| Compound | Symmetry | System | experiment | Functional | Remark | Result |
|---|---|---|---|---|---|---|
| ruthenium monosilicide | R-3m | - | RuSi (P213): band gap 0.31 eV (activated resistivity) | HSE06 | - | calculated Eg 0.0 eV |
| Ca2PtAuP2 (calcium platinum gold phosphide) | P-6m2 | (001) in-plane biaxial strain of +3% | - | r²SCAN | - | atomic volume 21 Å^3/atom |
| intermetallic MnPt3Ga2 | P-3m1 | - | - | PBEsol | not the ground state | formation energy -0.5 eV per atom |
| NaRhS2 (sodium rhodium sulfide) | R-3m | - | - | HISS | doubtful | conduction-band effective mass 0.40 m₀ |
| CGe5Si2 | Cmm2 | at 8 GPa | - | PET-OMat-S (machine-learned potential) | - | lowest optical phonon frequency at Γ (imaginary shown as negative) 76.72 cm-1 |
| SrPd2As2 | Fmmm | - | - | PBEsol | - | DOS within ~0.4 eV of EF 0.421 states/eV per atom; modulus of rigidity (Hill average) 37.05 GPa; Hill Young's modulus EH 98.03 GPa; Hill-averaged Poisson ratio 0.323; polycrystalline longitudinal elastic wave velocity vl 4.290 km s⁻¹; polycrystalline shear wave velocity 2.194 km s⁻¹ |
| LuScSe2 (lutetium scandium selenide) | R-3m | - | - | PBEsol | - | calculated density 7.640 g/cm³; mean nearest-neighbour (NN) spacing 2.724 angstrom; unit cell dimension a 3.876 angstrom; unit-cell parameter c 18.94 angstrom; mean bond length between the Lu site and its 6 nearest neighbours 2.768 angstrom |
| In3Al2AsSb4 | R3m | - | - | PBEsol | without LO-TO splitting | highest optical phonon frequency at Γ 344 cm-1 |
| C2Cs2MgO6 | R-3m | - | - | PBEsol | - | modulus of rigidity (Hill average) 16.32 GPa; Hill Young's modulus EH 40.57 GPa; Hill-averaged Poisson ratio 0.243; polycrystalline longitudinal elastic wave velocity vl 3.461 km s⁻¹; polycrystalline shear wave velocity 2.016 km s⁻¹ |
| PbSeSnTe | Pmn21 | - | - | HSE06 | - | calculated minimum direct band gap 0.968 eV |
| CuInCl4 | I-4 | - | - | r²SCAN | - | static dielectric constant 6 |
| PdNi2Al | P4/mmm | -0.5% uniaxial strain along [001] | - | WC | - | DOS within ~0.2 eV of EF 1.010 states/eV per atom; mean magnitude of the group velocity on the Fermi surface 2.442 10⁵ m/s; spin polarization P close to the Fermi level -23.65 %; maximum site-projected spin moment 0.215 μB |